{"compound": "delafossite copper indium oxide", "method": "vdW-DF-cx", "unit-cell parameter a [angstrom]": 3.308, "unit-cell parameter c [angstrom]": 17.393, "experimental value": "a = 3.29, c = 17.39 Å (3-layer polytype, powder)"}
{"compound": "half-Heusler TiNiSb", "method": "AM05", "unit-cell parameter a [angstrom]": 5.867, "experimental value": "a = 5.872 Å (diffraction)"}
{"compound": "half-Heusler MnIrSn", "method": "PBE0", "unit-cell parameter a [angstrom]": 6.168, "experimental value": "a = 6.182 Å (diffraction)"}
{"compound": "orthorhombic BeSiN2", "space_group": "Pna21", "method": "optB86b-vdW", "unit-cell parameter a [angstrom]": 4.989, "lattice parameter b [angstrom]": 5.760, "unit-cell parameter c [angstrom]": 4.692, "experimental value": "a = 4.977, b = 5.747, c = 4.674 Å (diffraction, on the paper's own axes)"}
{"compound": "hausmannite (manganese(II,III) oxide)", "method": "PBE0", "unit-cell parameter a [angstrom]": 5.744, "unit-cell parameter c [angstrom]": 9.525, "experimental value": "a = 5.765, c = 9.442 Å (diffraction)"}
{"compound": "ferruccite (NaBF4)", "space_group": "Cmcm", "method": "r2SCAN+D4", "unit-cell parameter a [angstrom]": 6.739, "lattice parameter b [angstrom]": 6.060, "unit-cell parameter c [angstrom]": 6.742, "experimental value": "a = 6.842, b = 6.272, c = 6.795 Å (293 K, synchrotron powder XRD, on the paper's own axes)"}
{"compound": "LiCrGe₂O₆", "space_group": "#14", "method": "BLYP", "unit-cell parameter a [angstrom]": 9.736, "lattice parameter b [angstrom]": 8.923, "unit-cell parameter c [angstrom]": 5.473, "β [deg]": 102.76, "experimental value": "a = 9.792, b = 8.715, c = 5.335 Å (monoclinic pyroxene, low-temperature, 2 K, neutron powder diffraction, on the paper's own axes)"}
{"compound": "NaI (sodium iodide)", "space_group": "#225", "method": "PBE+D3", "unit-cell parameter a [angstrom]": 6.359, "experimental value": "a = 6.473 Å"}
{"compound": "perovskite terbium scandate", "method": "optB86b-vdW", "unit-cell parameter a [angstrom]": 5.733, "lattice parameter b [angstrom]": 7.900, "unit-cell parameter c [angstrom]": 5.432, "experimental value": "a = 5.73, b = 7.916, c = 5.464 Å (orthorhombic perovskite, Pnma setting, powder X-ray diffraction, on the paper's own axes)"}
{"compound": "spinel mercury indium sulfide", "method": "rev-vdW-DF2", "unit-cell parameter a [angstrom]": 10.976, "experimental value": "a = 10.812 Å (diffraction)"}
{"compound": "Li₂WO₃(TeO₃)", "space_group": "#14", "method": "PBE+D3", "unit-cell parameter a [angstrom]": 5.370, "lattice parameter b [angstrom]": 12.986, "unit-cell parameter c [angstrom]": 8.490, "β [deg]": 125.24}
{"compound": "ReB₄ (rhenium tetraboride)", "space_group": "#194", "method": "HSE06", "unit-cell parameter a [angstrom]": 2.913, "unit-cell parameter c [angstrom]": 10.770, "experimental value": "a = 2.93, c = 10.815 Å (hexagonal, puckered boron layers linked by B2 dumbbells, 300 K, synchrotron powder XRD)"}
{"compound": "otavite (cadmium carbonate)", "space_group": "#167", "method": "vdW-DF-cx", "unit-cell parameter a [angstrom]": 4.961, "unit-cell parameter c [angstrom]": 16.135, "experimental value": "a = 4.92, c = 16.298 Å (calcite type (otavite), 299 K, X-ray diffraction)"}
{"compound": "NdTe₂ (neodymium ditelluride)", "space_group": "#129", "method": "revPBE", "unit-cell parameter a [angstrom]": 4.552, "unit-cell parameter c [angstrom]": 9.217, "experimental value": "a = 4.377, c = 9.06 Å (Cu2Sb type)"}
{"compound": "Na₂Ti₃O₇ (sodium trititanate)", "space_group": "#11", "method": "r2SCAN+rVV10", "unit-cell parameter a [angstrom]": 8.510, "lattice parameter b [angstrom]": 3.778, "unit-cell parameter c [angstrom]": 9.102, "β [deg]": 101.77}
{"compound": "CoB", "space_group": "Pnma", "method": "PBE0", "unit-cell parameter a [angstrom]": 5.041, "lattice parameter b [angstrom]": 3.051, "unit-cell parameter c [angstrom]": 3.854, "experimental value": "a = 5.247, b = 3.045, c = 3.954 Å (Guinier powder XRD, on the paper's own axes)"}
{"compound": "CeSi (cerium monosilicide)", "space_group": "#62", "method": "revPBE", "unit-cell parameter a [angstrom]": 8.221, "lattice parameter b [angstrom]": 3.919, "unit-cell parameter c [angstrom]": 5.908, "experimental value": "a = 8.301, b = 3.966, c = 5.965 Å (295 K, neutron powder diffraction, on the paper's own axes)"}
{"compound": "chalcopyrite manganese germanium diarsenide", "method": "BLYP", "unit-cell parameter a [angstrom]": 5.917, "unit-cell parameter c [angstrom]": 11.463}
{"compound": "cristobalite-type boron phosphate", "method": "revTPSS", "unit-cell parameter a [angstrom]": 4.407, "unit-cell parameter c [angstrom]": 6.681, "experimental value": "a = 4.334 Å (high-cristobalite type)"}
{"compound": "CeCoIn₅", "space_group": "#123", "method": "rev-vdW-DF2", "unit-cell parameter a [angstrom]": 4.612, "unit-cell parameter c [angstrom]": 7.529, "experimental value": "a = 4.601, c = 7.54 Å (diffraction)"}
{"compound": "CsDyZnTe₃", "space_group": "#63", "method": "LDA", "unit-cell parameter a [angstrom]": 4.288, "lattice parameter b [angstrom]": 16.352, "unit-cell parameter c [angstrom]": 11.348, "experimental value": "a = 4.384, b = 16.709, c = 11.619 Å (153 K, diffraction, on the paper's own axes)"}
{"compound": "cubic Laves phase LaPt₂", "method": "LDA", "unit-cell parameter a [angstrom]": 7.695, "experimental value": "a = 7.755 Å (diffraction)"}
{"compound": "α-titanium(III) oxide", "method": "revTPSS", "unit-cell parameter a [angstrom]": 5.088, "unit-cell parameter c [angstrom]": 13.879, "experimental value": "a = 5.148, c = 13.636 Å (298 K)"}
{"compound": "L12 ErPt₃", "method": "SCAN", "unit-cell parameter a [angstrom]": 4.027, "experimental value": "a = 4.05 Å (ordered Cu3Au type)"}
{"compound": "Cr₂₃C₆", "space_group": "#225", "method": "PBE", "unit-cell parameter a [angstrom]": 10.544, "experimental value": "a = 10.655 Å (complex fcc, D8_4 type)"}
{"compound": "ceria (CeO2)", "space_group": "Fm-3m", "method": "BLYP", "unit-cell parameter a [angstrom]": 5.536, "experimental value": "a = 5.411 Å (cerianite)"}
{"compound": "chalcopyrite lithium gallium telluride", "space_group": "#122", "method": "LAK", "unit-cell parameter a [angstrom]": 6.477, "unit-cell parameter c [angstrom]": 12.118, "experimental value": "a = 6.338, c = 11.701 Å (chalcopyrite, 300 K, powder XRD)"}
{"compound": "m-lithium zirconate", "method": "PBE", "unit-cell parameter a [angstrom]": 5.451, "lattice parameter b [angstrom]": 9.078, "unit-cell parameter c [angstrom]": 5.452, "β [deg]": 112.68, "experimental value": "a = 5.427, b = 9.031, c = 5.423 Å (powder X-ray diffraction, on the paper's own axes)"}
{"compound": "Ti₂InC MAX phase", "method": "vdW-DF-cx", "unit-cell parameter a [angstrom]": 3.115, "unit-cell parameter c [angstrom]": 14.027, "experimental value": "a = 3.13, c = 14.06 Å (MAX phase)"}
{"compound": "ThCr2Si2-type BaPd2As2", "space_group": "I4/mmm", "method": "r²SCAN", "unit-cell parameter a [angstrom]": 4.510, "unit-cell parameter c [angstrom]": 10.458, "experimental value": "a = 4.489, c = 10.322 Å (ThCr2Si2-type tetragonal, single crystal, 300 K, powder X-ray diffraction)"}
{"compound": "cubic niobium nitride", "method": "revPBE+D3", "unit-cell parameter a [angstrom]": 4.365, "experimental value": "a = 4.388 Å (fcc)"}
{"compound": "spinel zinc gallate", "space_group": "#227", "method": "r2SCAN+D4", "unit-cell parameter a [angstrom]": 8.304, "experimental value": "a = 8.34 Å (H1_1 (spinel type), diffraction)"}